PET-MAD-S 1.6 (machine-learned potential) predicts that YScAl4N6 [Pm] has an enthalpy of formation of -1.47 eV atom⁻¹.
GAM gives Ti2Ta3NbMn6 [I4mm] (remark: doubtful: it includes the strain energy of another functional's geometry) an enthalpy of formation of 0.03 eV atom⁻¹.
r2SCAN gives Sr2MgH6 [P-3m1] an enthalpy of formation of -0.54 eV atom⁻¹.
HSE06+D3(BJ) predicts that BiPTe3 [C2/m] (remark: doubtful: it includes the strain energy of another functional's geometry) has an enthalpy of formation of 0.03 eV atom⁻¹.
WC predicts that LaYPt2 [Amm2] (remark: doubtful: it includes the strain energy of another functional's geometry) has an enthalpy of formation of -1.15 eV atom⁻¹.
PBEsol predicts that Si4C3Ge [Pmc2_1] has an enthalpy of formation of 0.04 eV atom⁻¹.
PBEsol predicts that NiSiO3 [C2/c] has an enthalpy of formation of -1.90 eV atom⁻¹.
r2SCAN+SOC predicts that LaRhAsF [P4/nmm] has an enthalpy of formation of -2.24 eV atom⁻¹.
BEEF-vdW predicts that NbW3C4 [Fmm2] (remark: doubtful: it includes the strain energy of another functional's geometry) has an enthalpy of formation of -0.17 eV atom⁻¹.
HSE06 predicts that CaPtAl [Pbcm] (remark: doubtful: it includes the strain energy of another functional's geometry) has an enthalpy of formation of -1.03 eV atom⁻¹.
BEEF-vdW predicts that TiCo5 [Cmmm] (remark: doubtful: it includes the strain energy of another functional's geometry) has an enthalpy of formation of -0.14 eV atom⁻¹.
PBEsol gives Zr3Te2Se [Cmcm] an enthalpy of formation of -1.06 eV atom⁻¹.
MS-B86bl gives a sheet of ZrSnS2Se2 [Pmn21] (1 layer) (remark: doubtful: it includes the strain energy of another functional's geometry) an enthalpy of formation of -0.86 eV atom⁻¹.
r2SCAN predicts that Ba5RhAu2 [Pbam] has an enthalpy of formation of -0.51 eV atom⁻¹.
PBEsol gives YScCS [R3m] an enthalpy of formation of -1.37 eV atom⁻¹.
r2SCAN predicts that LaYSc2Cu4O8 [C2/m] has an enthalpy of formation of -2.52 eV atom⁻¹.
PET-MAD-S 1.6 (machine-learned potential) predicts that SrCa2Cu9 [C2/m] has an enthalpy of formation of -0.08 eV atom⁻¹.
AM05 gives BaSr2Ca4 [P3m1] (remark: doubtful: it includes the strain energy of another functional's geometry) an enthalpy of formation of 0.08 eV atom⁻¹.
LDA predicts that Sr2SnO4 [P4_2/ncm] (remark: doubtful: it includes the strain energy of another functional's geometry) has an enthalpy of formation of -2.82 eV atom⁻¹.
r2SCAN predicts that Pd2AgSn4 [R-3m] has an enthalpy of formation of -0.27 eV atom⁻¹.
PBEsol predicts that Mg3Zn5S3O2SeTe2 [Pmm2] has an enthalpy of formation of -0.98 eV atom⁻¹.
As measured, SrZrO3 (orthorhombic perovskite, Pnma) has a formation enthalpy of -1768 kJ/mol (powder, 298.15 K, emf third-law analysis combined with binary oxide data). WC gives SrZrO3 [Imma] (remark: doubtful: it includes the strain energy of another functional's geometry) an enthalpy of formation of -3.40 eV atom⁻¹.
PBEsol predicts that a freestanding sheet of TiNbMoS6 has an enthalpy of formation of -1.05 eV atom⁻¹.
MACE-MPA-0 (machine-learned potential) gives LaRh2 [P6_3/mmc] an enthalpy of formation of -0.65 eV atom⁻¹.